DFT results

Formula; Space group; Case; Functional; Remark; Result; lab value
alpha-yttrium sulfofluoride(001) slab; -; -; r2SCAN meta-GGA; -; γ_surf 0.52 J/m^2; -
Ba2ISb7(111) slab; P2_13; -; r2SCAN meta-GGA; perhaps lowered by a distortion; γ_surf 0.26 J/m^2; -
MnMoP(11-21) slab; P-62m; -; RPBE; on the MoP side of (11−21), next to Mn and Mo; "RPBE activation energy for N2 dissociation from the gas phase 0.57 eV; DFT-RPBE N2 dissociation barrier relative to the adsorbed molecule 0.88 eV; DFT-RPBE transition state energy for dissociative chemisorption of N2 0.57 eV"; -
Al7As16Ga7SiYb; C2; -; HSE06 hybrid DFT; -; "volumetric mass density 4.59 g cm⁻³; formation energy with respect to competing phases 71 meV per atom"; -
GaNb6Rh; Pm-3; -; r2SCAN meta-GGA; -; formation enthalpy -0.29 eV per atom; -
CaO3Os(121) slab; Pnma; -; r2SCAN meta-GGA; -; WF 4.56 eV; -
Ge4Se3S; Pmn21; -; a search for surface states (r²SCAN); "may differ on a face or cut of like energy; the crystal distorts in a learned potential"; "theoretical band gap narrowing due to unoccupied surface states 0.00 eV; theoretical intrusion of filled surface bands into the bulk gap 0.00 eV; theoretical total extent of surface states into the band gap 0.00 eV"; -
GaGe2O16SbTi4; Pmma; -; r²SCAN+rVV10; -; "volumetric mass density 5.31 g cm⁻³; formation energy with respect to competing phases 28 meV per atom; cohesive energy (E_coh) 5.91 eV per atom"; -
NaSr6O6F; R-3; -; HSE06 hybrid DFT; -; "theoretical direct gap Eg^dir 5.16 eV; theoretical band gap including spin-orbit coupling 5.13 eV"; -
ordered ZnGa2Se2.5S1.5; P2_1; -; r²SCAN+rVV10; -; volume 22.4 Å3/atom; -
Ni3In6Te; Fmm2; (311) surface, no spin; r2SCAN meta-GGA; -; γ_surf 0.56 J/m^2; -
As2Ge5Pt(11-2) slab; P-1; -; r²SCAN+rVV10; -; γ_surf 1.08 J/m^2; -
Zr2Fe3Pd; R-3m; -; r2SCAN meta-GGA; -; "maximum local moment m_max 2.63 Bohr magnetons; saturation magnetisation μ_0M_s 0.00 T; abs(P(EF)) 0.00 %; energy by which FM order is favored over the best competing order -54 meV per magnetic atom"; -
Na2Ba4O5; R-3m; -; r²SCAN+rVV10; -; formation enthalpy -2.42 eV per atom; -
Mg3SSe2; Cmc2_1; -; r2SCAN meta-GGA; -; r2SCAN-calculated ε_inf 4.09; -
GeNi2Zn2(01-12) slab; P-3m1; spin-unpolarized; r2SCAN meta-GGA; -; γ_surf 1.41 J/m^2; -
Sc4Se5S; C2/m; -; r2SCAN meta-GGA; -; formation enthalpy -1.92 eV per atom; -
dinickel orthosilicate; Fd-3m; -; HSE06 hybrid DFT; -; volume 9.3 Å3/atom; volume 9.30 Å³/atom (296 K, diffraction)
Ca2HfO4; Pbca; -; r2SCAN meta-GGA; -; "volumetric mass density 5.58 g cm⁻³; formation energy with respect to competing phases 37 meV per atom; cohesive energy (E_coh) 6.63 eV per atom"; -
Ba2Nb4O7; I4/mmm; -; DFT (PBEsol); -; "elastic shear modulus 86 GPa; modulus of elasticity in tension 220 GPa"; -
CdAl3PbAs5; R3m; -; r2SCAN meta-GGA; -; net spin moment 0.00 μB per atom; -
B2Br2CdDy2H8O2(0001) slab; P-3; -; r²SCAN+rVV10; -; γ_surf 0.12 J/m^2; -
AgGa7Gd8O24; P2_1/c; -; r2SCAN meta-GGA; -; bulk modulus 182 GPa; -
Mg8Zn8Sn8Ge8AsN31; P1; (001) surface; r2SCAN meta-GGA; -; γ_surf 1.57 J/m^2; -